Q: What does r2SCAN+rVV10 give for TiCo$_3$ [I4/mmm, tetragonal] (remark: doubtful)?
A: The net magnetization is 0.88 μB/atom.

Task: estimate the SCAN result for LaSbFe$_2$O$_6$ [R32, rhombohedral].
Answer: computed E$_{gap}$ 0.00 eV

Q: What does DFT-PBE give for LuNi$_5$ [P6/mmm, hexagonal]?
A: The cell parameter a is 4.837 Å, the c-axis lattice parameter is 3.959 Å, the mass density is 9.697 g/cm^3 and the nearest-neighbor distance averaged over all atoms is 2.482 Å.
Experiment gives LuNi5 (P6/mmm) a = 4.832 Å.

Task: estimate the PW91 result for NbMo3As4 [Pm] (-0.5% biaxial strain in the (001) plane).
Answer: density of electronic states g(E) within roughly 0.2 eV on either side of the Fermi level 0.581 states/eV per atom